| compound | space group | case | experiment | method | result |
|---|---|---|---|---|---|
| orthorhombic CsMg$_{3}$ZnPAs$_{2}$ | Pmm2, #25 | ε$_{biax}$ = -1.5% in the (010) plane | - | r²SCAN | onset of strong absorption (10 per μm) 2.752 eV; reflectance at 589 nm 27.33 %; refractive index at 589 nm 3.184; extinction coefficient at 589 nm 0.139; refractive index at 193 nm 1.202; extinction coefficient at 193 nm 2.127 |
| cubic GaSb (gallium(III) antimonide) | Pa$\bar{3}$, #205 | ε$_{biax}$ = +1.6% in the (111) plane | - | PET-OMAD-S (machine-learned potential) | volume 26.6 Å³/atom |
| zinc orthosilicate-V | - | ε$_{biax}$ = -1.2% in the (100) plane | Zn2SiO4 (Imma): a = 5.74, b = 11.507, c = 8.396 Å (diffraction, on the paper's own axes); unstrained Zn2SiO4 (beta (modified spinel), Imma): density 5.34 g/cm³ | r²SCAN | lattice constant a 5.807 Å; lattice constant b 11.38 Å; lattice constant c 8.294 Å; density 5.402 g/cm³; mean distance to the nearest neighbour 1.787 Å; shortest distance from Si to its first shell of neighbours 1.634 Å |
| hexagonal W$_{3}$VTe$_{8}$ | P$\bar{6}$m2, #187 | - | - | rev-vdW-DF2 | volume 25.8 Å³/atom |